We ran DFT-HSE06 on trigonal CaHfN3Sc (space group P3_112, no. 151) and found that its calculated least direct gap is 2.19 eV and its calculated band gap with spin-orbit coupling is 1.37 eV.
We ran HSEsol on Na2PbO2 (space group Cmcm) and found that its calculated least direct gap is 2.58 eV, its calculated band gap with spin-orbit coupling is 2.25 eV, its density is 5.87 g/cm³ and its energy above competing phases is 84 meV/atom.
When monoclinic BiCl6K3 (space group P2_1/c, no. 14) is calculated with HSEsol, the calculated least direct gap is 5.16 eV, the calculated band gap with spin-orbit coupling is 3.94 eV, the density is 2.87 g/cm³ and the energy above competing phases is 2 meV/atom.
When tetragonal Cd2S4Ti (space group I-42m, no. 121) is calculated with HSE06+D3, the calculated least direct gap is 3.05 eV, the calculated band gap with spin-orbit coupling is 2.51 eV, the density is 3.92 g/cm³ and the energy above competing phases is 163 meV/atom.
We ran DFT-HSE06 on orthorhombic AlLiO4Zn2 (space group Pmn2_1, no. 31) and found that its calculated least direct gap is 4.47 eV, its density is 4.32 g/cm³ and its energy above competing phases is 4 meV/atom.
We ran DFT-HSE06 on rhombohedral O2SrTl2 (space group R-3m, no. 166) and found that its calculated least direct gap is 2.74 eV, its calculated band gap with spin-orbit coupling is 2.41 eV, its density is 7.42 g/cm³ and its energy above competing phases is 6 meV/atom.
We ran HSE06+D3 on MnGeSb2 (space group I-42d) and found that its calculated least direct gap is 1.59 eV and its density is 5.35 g/cm³.
We ran DFT-HSE06 on monoclinic Al2Ga4O9 (space group C2/m, no. 12) and found that its calculated least direct gap is 4.73 eV and its calculated band gap with spin-orbit coupling is 4.73 eV.
We ran DFT-HSE06 on orthorhombic KLaO4Si (space group Pnma, no. 62) and found that its calculated least direct gap is 6.48 eV.
Measurements on GaAs (zincblende, F-43m) find a band gap of 1.42 eV (300 K, spectroscopic ellipsometry). We ran DFT-r2SCAN on tetragonal gallium arsenide (space group P4_2/mnm, no. 136) and found that its calculated least direct gap is 1.02 eV.
We ran DFT-HSE06 on rhombohedral ordered SrTe0.5S0.5 (space group R-3m, no. 166) and found that its calculated least direct gap is 3.10 eV and its calculated band gap with spin-orbit coupling is 2.15 eV.
When RbSiF5 (space group C2) is calculated with DFT-HSE06, the calculated least direct gap is 7.85 eV.
We ran DFT-HSE06 on monoclinic AgCu3O4 (space group P2/m, no. 10) and found that its calculated least direct gap is 1.62 eV, its density is 6.42 g/cm³ and its energy above competing phases is 48 meV/atom.
We ran DFT-HSE06 on triclinic Hf3O12Tl4 (space group P-1, no. 2) and found that its calculated least direct gap is 2.62 eV and its calculated band gap with spin-orbit coupling is 2.52 eV.
When triclinic InSb2Se (space group P-1, no. 2) is calculated with DFT-HSE06, the calculated least direct gap is 1.12 eV.
We ran DFT-HSE06 on tetragonal sodium orthoniobate (space group P4_122, no. 91) and found that its calculated least direct gap is 5.56 eV and its calculated band gap with spin-orbit coupling is 5.47 eV.